We ran r²SCAN on MnDy₂Si [Pmma] and found that its volume is 22.7 Å³/atom.

We ran r²SCAN on Hf3WN6 [Pmn21] and found that its volume is 10.6 Å³/atom.

We ran r²SCAN+rVV10 on WNbGaS₅ [P6₃mc] and found that its volume is 18.8 Å³/atom.

We ran r²SCAN on KCaGd3Y2O5Cl6 [P31m] and found that its volume is 23.5 Å³/atom.

When AlCoO₃ [R32] is calculated with r²SCAN+U, the volume is 8.5 Å³/atom.

When Zn₂IrSb [Cmc2₁] is calculated with r²SCAN+rVV10, the volume is 17.1 Å³/atom.

When NaCl-type thorium monoantimonide is calculated with r²SCAN+rVV10, the volume is 32.0 Å³/atom. As measured, it has a volume of 31.52 Å³/atom (diffraction).

When NiSrN [Cmcm] is calculated with r²SCAN, the volume is 18.4 Å³/atom.

We ran r²SCAN+rVV10 on Hg₂Ag₃LiGe₂Te₈ [P-4] and found that its volume is 31.4 Å³/atom.

When GeTeSe₄ [Cm] is calculated with r²SCAN+rVV10, the volume is 29.4 Å³/atom.

We ran r²SCAN+D4 on W₂₆S₅₃ [Cm] and found that its volume is 19.1 Å³/atom.

When Zn₃Mn₂V₅ [Pmm2] is calculated with r²SCAN, the volume is 13.5 Å³/atom.

When Zn₂CoFeBa₂As₄ [P-4m2] is calculated with r²SCAN, the volume is 22.0 Å³/atom.

We ran r²SCAN on MnNi6Ge [Fm-3m] and found that its volume is 11.1 Å³/atom.

When CuMnNaAsTe [P3m1] is calculated with r²SCAN, the volume is 22.6 Å³/atom.

When Pd₂SeS [P2₁/c] is calculated with r²SCAN+rVV10, the volume is 18.5 Å³/atom.

We ran r²SCAN on WRuCu₂O₆ [I4/mmm] and found that its volume is 12.3 Å³/atom.

We ran r²SCAN+rVV10 on Au4BeCd3 [I4/mmm] and found that its volume is 18.4 Å³/atom.

When Ga₈Co₃Mn [P4/mmm] is calculated with r²SCAN, the volume is 15.2 Å³/atom.

We ran r²SCAN on Sn₂CaBaSb₄ [P4/mcc] and found that its volume is 31.7 Å³/atom.

We ran r²SCAN on RuMg [P321] and found that its volume is 15.9 Å³/atom.

When SnZnCu₆ [Fm-3m] is calculated with r²SCAN, the volume is 13.0 Å³/atom.

We ran r²SCAN+rVV10 on Ga₃In₅Tl₃AuCs₈ [P6₃] and found that its volume is 40.7 Å³/atom.

When RuIr11 [P-3m1] is calculated with r²SCAN, the volume is 14.1 Å³/atom.